HfIr2 (space group Cmmm, no. 65) by HISS => calculated energy gap 0.00 eV
Y2PdZnO6 (space group R-3) by WC => calculated energy gap 1.66 eV
AgCd2GaSe4 (space group I-4, no. 82) by r²SCAN+rVV10 => calculated energy gap 0.70 eV [expt.: AgCd2GaSe4 (Pmn21): band gap = 1.7 eV (293 K, optical absorption edge)]
MgCu2GeTeSe3 (space group Cm) by HSE => calculated energy gap 1.12 eV